| formula | space group | system | theory | remark | result | experiment |
|---|---|---|---|---|---|---|
| BaPtSi3 (100) surface | I4mm | 4.4 Å film | DFT (r2SCAN) | - | mean density of states in a window of roughly ±0.2 eV centred on EF 0.476 states/eV per atom | - |
| InGaAlSb3 (100) surface | Imm2 | 4.4 Å film | PBE+D3 | doubtful: it includes the strain energy of another functional's geometry | E_surf 0.54 J m⁻² | - |
| BiSb3SeTe5 | Cm | neutral tellurium antisite on the antimony site (site 1 of 3), 30-atom cell, from the pure elements | PBE+D3(BJ) | doubtful | E_form 0.87 eV | - |
| WTiS2Te2 | P-6m2 | - | PBE+D3(BJ) | - | lattice constant a 3.407 Å; lattice parameter c 12.44 Å | - |
| ordered Sc0.5In0.5N | R-3m | neutral vacancy on the nitrogen sublattice (next to 6 In), 32-atom cell | DFT (r2SCAN) | - | mean radial displacement of the defect's first coordination shell (positive outward) 0.011 Å; maximum host-atom displacement Δr_max 0.017 Å | - |
| HfPdSi | Pnma | - | DFT (PBE) | - | formation energy from the elements -0.95 eV/atom | - |
| ordered InSe0.5S0.5 | R3m | freestanding sheet, 3 layers | PBE0@PBE | doubtful | E_vac − E_CBM 4.57 eV | - |
| TiAu2 (110) surface | I4/mmm | 4.8 Å film | DFT-LDA | doubtful | mean density of states in a window of roughly ±0.2 eV centred on EF 0.926 states/eV per atom | - |
| HfZr3O8 | I-42m | - | SevenNet-0 (machine-learned potential) | - | volume per atom 11.6 Å3/atom | - |
| pyrite iridium(IV) oxide (110) surface | - | 5.2 Å film | DFT (PBEsol) | doubtful: the cells may differ in a second way, such as a distortion that only some of them made, so their differences needn't come from the stated change | workfunction 5.50 eV | - |
| Ta3NbCr8 | P3m1 | - | optB88-vdW | doubtful: it includes the strain energy of another functional's geometry | energy of mixing ΔE_mix (reference states: TaCr2 and NbCr2, both in space group P63/mmc) -0.136 meV per atom | - |
| Hf2ZrSeS5 | - | sheet | HSE03 | - | computed widest DOS gap near the Fermi level EF 1.586 eV; computed HOMO-LUMO gap 1.586 eV | - |
| ordered CdSe0.5Te0.5 | R3m | gold substitutional on cadmium (next to 1 Se and 3 Te), 1 in 14 | DFT (r2SCAN) | - | lattice constant a 4.454 Å; lattice parameter c 22.11 Å; ⟨d⟩ from the doped site to its 4 NNs 2.677 Å; relative variation of the volume per atom -1.078 % | - |
| Cd3S2Se | P3m1 | neutral neon interstitial, 54-atom cell, from the pure elements | DFT (PBEsol) | - | E_form 0.93 eV | - |
| scandium sesquioxide | R-3c | - | MACE-MPA-0 (machine-learned potential) | - | bulk elastic modulus 163 GPa | Sc2O3 (Ia-3): bulk modulus 189 GPa (powder, equation of state) |
| theta-Al2Cu | I4/mcm | (100) surface, 9.0 Å film | PBEsol+D3(BJ) | doubtful: it includes the strain energy of another functional's geometry | E_surf 2.09 J m⁻² | - |
| TiMoS4 | P-6m2 | nitrogen substitutional on sulfur (next to 3 Ti), 1 in 16 | r²SCAN+D3(BJ) | - | substitution energy E_sub 0.95 eV | - |
| In2AlSb3 (11-20) surface | P3m1 | 6.8 Å film | DFT-LDA | doubtful: it includes the strain energy of another functional's geometry | E_surf 0.61 J m⁻² | - |
| 10H-plumbous iodide | - | freestanding sheet, 3 layers | r²SCAN+rVV10 | - | ionization potential (IP) 6.54 eV | - |
| ordered Ta1.5Nb0.5O5 | Pm | neutral vacancy on the oxygen sublattice (site 7 of 10), 28-atom cell, from the pure elements | SevenNet-l3i5+D3(BJ) (machine-learned potential) | - | E_form 5.29 eV | - |
| wurtzite indium mononitride (10-10) surface | P6_3mc | 15.5 Å film | DFT (r2SCAN) | - | ionization potential (IP) 5.23 eV | - |
| Na3As-type trisodium antimonide | - | neutral vacancy on the antimony sublattice, 24-atom cell | mBJ | - | net spin magnetic moment per cell 1 Bohr magnetons; maximum local spin moment 0.019 Bohr magnetons | - |
| GeSi2O6 | C2 | neutral silicon self-interstitial, 36-atom cell | HSE06@PBE | - | computed widest DOS gap near the Fermi level EF 3.563 eV; computed HOMO-LUMO gap 3.563 eV | - |
| MnZrO3 | R3c | - | DFT (PBEsol) | not the ground state | volume per atom 12.0 Å3/atom | - |